Simulation summary

Ni₃CoO₄ [R3̄m] / r2SCAN+U / volume: 9.3 Å³ per atom
Ni₆Ag₃Cd₂In₁₃ [P3m1] / r2SCAN / volume: 19.7 Å³ per atom
Li6MgHf2Zr2N8 [R-3m] / r2SCAN / volume: 10.3 Å³ per atom
KNi2P4 [I4/mmm] / PBEsol / volume: 16.8 Å³ per atom
Y10O9(O2)6 [C2/m] / r2SCAN+rVV10 / volume: 12.8 Å³ per atom
WSeCl₄ [I4] / r2SCAN+rVV10 / volume: 27.8 Å³ per atom
LiBi₄S₇ [P3̄m1] / r2SCAN+rVV10 / volume: 24.2 Å³ per atom
Ge₁₇Se₂ [R3̄m] / PBEsol / volume: 23.2 Å³ per atom
HfSe₂Cl₂ [C2/m] / r2SCAN+rVV10 / volume: 24.4 Å³ per atom
HgCd₃Te₂Se₂ [Pmn2₁] / r2SCAN+rVV10 / volume: 31.5 Å³ per atom
Mg₃HgTe₄ [I4̄2m] / r2SCAN+rVV10 / volume: 33.7 Å³ per atom
Chevrel Mo₃Se₄ / r2SCAN+rVV10 / volume: 21.4 Å³ per atom; vs experiment: volume 21.06 Å³/atom (diffraction)